At the SevenNet-l3i5 (machine-learned potential) level, cubic magnesium monoxide in Fm$\bar{3}$m shows a bulk modulus B of 134 GPa. Experiment gives it a bulk modulus of 160.3 GPa (periclase).
According to vdW-DF3-opt2, monoclinic ordered Zr$_{0.5}$Ti$_{0.5}$Se$_{2}$ in P2/m ([010] axis strained uniaxially by -3%) has a volume per atom of 22.7 Å^3/atom. Experimentally, unstrained Zr0.5Ti0.5Se2 (P2/m) has a volume of 23.13 Å³/atom (diffraction).
According to PET-OMAD-S (machine-learned potential), monoclinic ScHf$_{2}$TiC$_{4}$ in P2/m (remark: without LO-TO splitting) has a highest Γ-point phonon frequency of 670 cm⁻¹.
At the rVV10 level, orthorhombic C$_{2}$H$_{4}$S$_{2}$ in Pna2$_{1}$ (at 1.5 GPa) shows a calculated minimum direct band gap of 1.935 eV.
According to DFT (PBEsol), cubic MnZnGa$_{4}$O$_{8}$ in F$\bar{4}$3m has a maximum site-projected spin moment of 4.357 μB.
According to GFN1-xTB (tight binding), tetragonal Nb$_{8}$Pb in I4/mmm has a volume per atom of 19.4 Å^3/atom.
At the WC level, CaTcF6 in R-3 (remark: doubtful: the average over energy may be far from the value at the Fermi level itself, and can even change the other way) shows an electronic density of states near the Fermi level (within about 0.2 eV) of 1.876 states/eV per atom.
According to PET-OMat-S (machine-learned potential), tetragonal Cs$_{2}$MgSnP$_{2}$ in P$\bar{4}$m2 has a single-crystal elastic constant C11 of 16.26 GPa, a single-crystal elastic constant C12 of 16.24 GPa, a single-crystal elastic constant C13 of -0.86 GPa, a single-crystal elastic constant C33 of -2.55 GPa and a single-crystal elastic constant C44 of 0.10 GPa.
According to evGW0@r2SCAN, orthorhombic Ba$_{4}$YSbO$_{8}$ in Cmmm has a calculated band gap of 4.67 eV.
According to HSE06+D3(BJ), C6H8N2O2 in P21/c has a calculated band gap of 3.14 eV.
At the hybrid DFT (HSE06) level, Mg2ZrPbO6 in R3 (+2% biaxial strain in the (0001) plane) shows a calculated band gap of 3.78 eV.
According to r2SCAN+D3(BJ), Hf2S3Te in P3m1 has an electronic density of states near the Fermi level (within about 0.2 eV) of 0.199 states/eV per atom, a Hill-averaged shear modulus G$_{H}$ of 23.04 GPa, a VRH Young's modulus of 56.24 GPa, a single-crystal elastic constant C11 of 120.8 GPa, a single-crystal elastic constant C12 of 21.76 GPa and a single-crystal elastic constant C13 of 8.81 GPa.
At the Stillinger-Weber (force field) level, monoclinic Hg$_{3}$S$_{2}$Te in Cc (atomic ordering with P1 symmetry) shows a v$_{t}$ (polycrystal) of 1.546 km s⁻¹ and a θ$_{D}$ from elastic constants of 171.1 K.
According to PET-OMAD-S (machine-learned potential), monoclinic Hg$_{3}$Sn$_{3}$Se$_{4}$Te$_{2}$ in C2/m has a Hill-averaged shear modulus G$_{H}$ of 19.70 GPa, a VRH Young's modulus of 52.93 GPa, a polycrystalline Poisson's ratio ν (Hill average) of 0.343, a polycrystalline longitudinal sound velocity of 3.177 km s⁻¹, a v$_{t}$ (polycrystal) of 1.552 km s⁻¹ and a θ$_{D}$ from elastic constants of 175.5 K.
According to DFT (r2SCAN), tetragonal RhNi in I4$_{1}$/amd has a formation enthalpy of 0.04 eV/atom.
According to DFT (r2SCAN), tetragonal Fe$_{5}$Ga$_{2}$Si in I4/mmm (remark: doubtful: it includes the strain energy of another functional's geometry) has a formation enthalpy of 0.02 eV/atom.